{"formula": "Sr3Au9Ag2", "sg": "C2/m", "case": "Ni substituting for Au (8-fold site), 1 in 18", "xc": "WC", "remark": "doubtful: it includes the strain energy of another functional's geometry", "substitution energy [eV]": 0.8}
{"formula": "Ca3TlN", "sg": "Pm-3m", "xc": "r²SCAN+SOC", "DOS within ~0.4 eV of EF [states/eV per atom]": 0.594}
{"formula": "YAuO", "sg": "P4/nmm", "case": "(100) surface, 3.8 Å film", "xc": "PBEsol", "E_vac − E_CBM [eV]": 3.6}
{"formula": "RbMo3Se3", "sg": "P63/m", "case": "(0001) surface, 4.5 Å film", "xc": "PBEsol+DMFT", "largest long-lived d-shell local moment in the paramagnetic state [μ_B]": 0.183, "largest instantaneous d-shell moment m_inst [μ_B]": 1.717}
{"formula": "WSSe", "sg": "Pmma", "case": "freestanding sheet, number of layers: 2", "xc": "HSE12s", "calculated minimum direct band gap [eV]": 1.935, "hole effective mass (harmonic mean over directions) [m_0]": 0.983, "lab value": "WSSe (alloy, P63/mmc): optical gap = 1.77 eV (1 layer, micro-photoluminescence peak)"}
{"formula": "ordered RuCl2.5Br0.5", "sg": "Amm2", "case": "Te_Cl (site 1 of 3), site fraction 1/20", "xc": "rVV10", "substitution energy [eV]": 1.1}
{"formula": "(100) MnBaN3 surface", "sg": "Cmcm", "case": "6.2 Å thick", "xc": "PBEsol", "remark": "doubtful: the cells may differ in a second way, such as a distortion that only some of them made, so their differences needn't come from the stated change", "net spin moment [μ_B/atom]": 0.1}
{"formula": "ZrTe3", "sg": "P2_1/m", "case": "freestanding sheet, number of layers: 2", "xc": "rVV10", "remark": "doubtful", "work function [eV]": 5.1}